Computed values

full-Heusler Co2CrGe
functional: r²SCAN
shear modulus of elasticity: 99 GPa
modulus of elasticity in tension: 258 GPa

CsTaWN4 (space group P-3m1, No. 164)
functional: r²SCAN+rVV10
ρ: 5.99 g/cc
decomposition energy ΔEd (compound minus competing phases): 70 meV/atom
cohesive energy (E_coh): 6.08 eV/atom

MgSb2O6 (magnesium antimonate) (space group P42/mnm, No. 136), (101) face
functional: r²SCAN
valence band maximum below the vacuum level: 7.58 eV

IrPt8Zn2Al (space group P4/mmm, No. 123), (113) face
functional: RPBE
E_ads(H) from RPBE: -0.42 eV
energy of adsorption of OH (GGA-RPBE): 0.08 eV
RPBE adsorption energy of H relative to that of OH: -0.50 eV

BaLa3Cu2N4 (space group Amm2, No. 38)
functional: r²SCAN
formation energy: -0.99 eV/atom

CaVO2 (space group R-3m, No. 166)
functional: r²SCAN+U
computed energy band gap: 2.55 eV

Ge2AsTe3I (space group R-3m)
functional: r²SCAN+D4
ρ: 5.96 g/cc
decomposition energy ΔEd (compound minus competing phases): 42 meV/atom

Cs2CuBi (space group Cmcm, No. 63), (100) face
functional: r²SCAN
surface energy per unit area: 0.14 J/m^2

Li3BiO4 (space group P2/c, No. 13)
functional: r²SCAN+rVV10
bulk modulus B0: 88 GPa

Cu23ZnAs7PoS32 (space group Cm, No. 8)
functional: r²SCANh
V/N: 18.4 Å^3/atom

TbNiZn (space group Pnma, No. 62)
functional: r²SCAN
remark: 4f moments left out
net spin moment: 0.00 μB per atom

LiNiSn (space group Pnma, No. 62)
functional: r²SCAN
shear modulus of elasticity: 28 GPa
modulus of elasticity in tension: 71 GPa

Ca2Ru3O8 (space group R-3m, No. 166)
functional: r²SCAN
maximum local magnetic moment: 1.18 Bohr magnetons
magnetization: 0.00 T
min(E_non-FM) − EFM: -26 meV per magnetic atom

Zr5PdGe2 (space group Cmcm, No. 63), He interstitial
functional: r²SCAN
binding energy of a single interstitial He atom: -2.05 eV
volume occupied by a single inserted He atom: 5.4 Å3
He-induced change in net cell magnetic moment (one atom added): 0.00 Bohr magnetons

TlMo(PO4)3 (space group R-3, No. 148)
functional: HSE
computed direct band gap: 2.99 eV

LiMg14InSeS15 (space group P4mm, No. 99)
functional: derived from HSE06, and from the study of doping limits (r²SCAN, against HSE06's band edges)
Fermi energy range ΔEF between the two doping limits: 0.49 eV

CdBe31Te32 (space group P-43m, No. 215)
functional: r²SCAN
net spin moment: 0.00 μB per atom

Au2SiS3 (space group C222)
functional: HSE
computed direct band gap: 2.74 eV

Li4GeSe4 (space group Pnma, No. 62)
functional: r²SCAN+rVV10
formation energy: -1.08 eV/atom

CsAg2VSeS3 (space group Pna21, No. 33)
functional: r²SCAN+rVV10
decomposition energy ΔEd (compound minus competing phases): 28 meV/atom

Re2PtC (space group R-3m)
functional: r²SCAN
computed energy band gap: 0.00 eV

NaYTe2 (space group R-3m)
functional: r²SCAN+rVV10
computed energy band gap: 1.48 eV

α-yttrium trialuminide
functional: r²SCAN
formation energy: -0.47 eV/atom
expt.: formation enthalpy -185.6 kJ/mol (Calvet calorimetry)

ZrNb2S6 (space group P63/mcm, No. 193)
functional: r²SCAN+rVV10
remark: the magnetic order is undecided
maximum local magnetic moment: 0.44 Bohr magnetons
magnetization: 0.13 T
magnitude of the spin polarization at the Fermi level: 98 %
min(E_non-FM) − EFM: 0.0 meV per magnetic atom